Ra3(AsO4)2 in R-3m
functional: r2SCAN
bulk modulus K: 71 GPa

Pb₂MgNb₂O₁₀ in P4₂/mnm, tetragonal
functional: HSE06
theoretical direct band gap: 2.98 eV
bandgap calculated with spin–orbit coupling (SOC): 3.01 eV

Pb₅Ta₄O₁₅ in P3̄c1, trigonal
functional: r2SCAN
cell volume per atom: 13.5 Å³/atom

NbS₂Cl₂ in C2/m, monoclinic
functional: r2SCAN+D4
E_form: -1.28 eV/atom

Ca₅Pb₆Bi₄Te₁₈(001) surface in C2/m, monoclinic
functional: r2SCAN+rVV10
E_vac − E_F: 5.96 eV

Ba₂Ca₃Si₂N₆(111̄) surface in C2/c, monoclinic
functional: r2SCAN
ionisation energy: 2.18 eV

NbV₅Ni₄Si₂ in Imma, orthorhombic
functional: r2SCAN
volumetric mass density: 6.93 g cm⁻³
energy above the convex hull of competing phases: 73 meV atom⁻¹
cohesive energy (E_coh): 5.19 eV/atom
DOS(E_F): 0.74 per eV per atom

Tb₂Ir₃Si in P6₃/mmc, hexagonal
functional: r2SCAN
volumetric mass density: 14.76 g cm⁻³
energy above the convex hull of competing phases: 26 meV atom⁻¹
DOS(E_F): 0.55 per eV per atom

TiMn in Pm3̄m, cubic, hydrogen interstitial (Hᵢ)
functional: r2SCAN
single-atom hydrogen binding energy in the host: 0.38 eV
ΔV_rel(H_i): 1.0 Å^3
Δμ_tot of the cell upon incorporation of a single H atom: -1.07 μ_B
net magnetic moment reduction caused by one added H atom: 1.07 μ_B

Mg₃IrO₆ in Ia3̄, cubic, ion: O, by: vacancy, directions: 1
functional: r2SCAN (on a learned potential's structures, which DFT didn't relax again where its forces were small, with any size correction from that potential's own relaxations)
remark: here with no correction for the supercell's size
diffusion barrier of oxygen vacancies along the easiest route: 1.31 eV

Co₄Rh₅Zn in P4/mmm, tetragonal
functional: r2SCAN
cell volume per atom: 12.9 Å³/atom

K2ZnZrSe3S in Cm
functional: r2SCAN+rVV10
E_form: -1.42 eV/atom

CuInGeS4 in I-4, (110) surface
functional: the study of adsorption in HSE06+D4 (starting from r2SCAN+rVV10's structures)
H adsorption energy (HSE06+D4): 0.12 eV

MnTa3S6 in P6322, (0001) surface
functional: r2SCAN+rVV10
E_vac − E_F: 3.92 eV

Na₄RuIr₃Ge₄ in P4̄2m, tetragonal
functional: r2SCAN
magnetic moment: 0.00 Bohr magnetons per atom

Ag₂FeCrSe₄(011̄5) surface in R3m, rhombohedral, slab: large
functional: RPBE
RPBE adsorption energy of H: 0.01 eV
CO adsorption energy (RPBE): -0.75 eV
RPBE adsorption energy difference ΔE_H − ΔE_CO: 0.76 eV

NbVCo₂Si₂ in P4̄m2, tetragonal
functional: r2SCAN
E_form: -0.56 eV/atom

Ca₇Al₄Ge₆ in Cmmm, orthorhombic, element: H
functional: r2SCAN
average binding energy of interstitial H: 0.60 eV
relative volume change on filling with hydrogen: 0.4 %
number of H atoms inserted per formula unit: 2

BaZn₇Pd₈F₄₈ in P1̄, triclinic
functional: r2SCAN0
cell volume per atom: 12.6 Å³/atom

Sr₂GeO₄ in I4/mmm, tetragonal
functional: HSE06
theoretical direct band gap: 5.00 eV
bandgap calculated with spin–orbit coupling (SOC): 4.59 eV

LiH2AsO4 in Pna21
functional: r2SCAN+D4
volumetric mass density: 2.77 g cm⁻³
energy above the convex hull of competing phases: 18 meV atom⁻¹

Ba₅Al₄Ge₂O₇ in P3̄1c, trigonal
functional: r2SCAN
magnetic moment: 0.00 Bohr magnetons per atom

Zr₂₈Ti₈CoIn₈Pb₈C₂₀Bi₃ in Cm, monoclinic
functional: r2SCAN
remark: the magnetic order is undecided
highest magnetic moment on any atom: 1.98 μ_B
saturation magnetisation μ_0M_s: 0.01 T
absolute spin polarisation at the Fermi level: 8 %
energy of the lowest non-ferromagnetic order relative to the ferromagnetic state: -4 meV per magnetic atom

CsAu₃Ga₄ in P4/mmm, tetragonal
functional: r2SCAN+rVV10
modulus of elasticity in shear: 13 GPa
modulus of elasticity in tension: 34 GPa

ordered Ga₁.₅Al₀.₅TaSbO₈ in P2, monoclinic, carriers: electrons
functional: HSE06
smallest vertical energy difference, up to 5 eV, between the electron band and the next band near the conduction band edge in HSE06: 0.41 eV

RbYPt₄ in R3̄m, rhombohedral
functional: r2SCAN
theoretical energy gap: 0.00 eV

RbNdF₄ in R3̄m, rhombohedral
functional: r2SCAN+U
modulus of elasticity in shear: 26 GPa
modulus of elasticity in tension: 67 GPa

BaAu₂SnSe₄(001) surface in P4̄2₁c, tetragonal
functional: r2SCAN
E_surf: 0.20 J m-2

Ca₄Nb₂O₉(201̄) surface in P2₁/c, monoclinic
functional: r2SCAN
E_surf: 1.15 J m-2

OsSi in Pm3̄m, cubic
functional: a learned potential, on a structure that the potential relaxed and DFT didn't
mean atomic volume of the structure optimised with a machine-learned potential and not with DFT: 12.59 Å³/atom
energy of formation ΔE_f from a machine-learned interatomic potential at the geometry optimized with that potential rather than DFT: -0.308 eV/atom
ΔE_MLIP vs. competing phases (MLIP-relaxed, not DFT-relaxed): 35 meV atom⁻¹
measured: OsSi (P213): formation enthalpy = -65.2 kJ/mol (298 K); OsSi (P213): volume = 13.22 Å³/atom (diffraction)

Rb₄SiO₄ in I4̄, tetragonal
functional: r2SCANh
theoretical direct band gap: 3.73 eV
bandgap calculated with spin–orbit coupling (SOC): 3.59 eV
volumetric mass density: 3.87 g cm⁻³
energy above the convex hull of competing phases: 61 meV atom⁻¹

MgIn₄Te₄ in P3̄m1, trigonal
functional: r2SCAN+rVV10
E_form: -0.48 eV/atom